Task: estimate the LDA result for ScCl3 (space group R-3).
Answer: formation energy from the elements -2.42 eV per atom
Experiment gives it a formation enthalpy of -944.8 kJ/mol (298.15 K).

Q: What does PBEsol give for hexagonal TaSiC2 (space group P63mc)?
A: The formation energy from the elements is 0.12 eV per atom.

Task: estimate the PBE result for trigonal Cs3As2I9 (space group P-3m1).
Answer: formation energy from the elements -0.96 eV per atom

Q: What does PBEsol give for tetragonal NbZrHfVO8 (space group I-4)?
A: The formation energy from the elements is -2.98 eV per atom.

Q: What does PBEsol give for rhombohedral Ni2Fe2AsP (space group R-3m)?
A: The formation energy from the elements is -0.32 eV per atom.

Task: estimate the r2SCAN result for monoclinic Si4GeSn3 (space group P2).
Answer: formation energy from the elements 0.14 eV per atom

Q: What does LDA give for trigonal GeSiO4 (space group P321) (remark: doubtful: it includes the strain energy of another functional's geometry)?
A: The formation energy from the elements is -2.39 eV per atom.

Task: estimate the PBE result for In4Ga2As3Sb3 (space group Cm).
Answer: formation energy from the elements -0.17 eV per atom

Q: What does PBE give for monoclinic Ni2BaAs2 (space group C2/m) (remark: doubtful: it includes the strain energy of another functional's geometry)?
A: The formation energy from the elements is -0.66 eV per atom.

Task: estimate the r2SCAN result for rhombohedral Sn2CdZnO6 (space group R3).
Answer: formation energy from the elements -1.67 eV per atom

Task: estimate the PET-OMat-S (machine-learned potential) result for hexagonal Sn2CGe (space group P63mc).
Answer: formation energy from the elements 0.64 eV per atom

Q: What does PBEsol give for monoclinic SnSSe (space group C2/m) (remark: doubtful: it includes the strain energy of another functional's geometry)?
A: The formation energy from the elements is -0.40 eV per atom.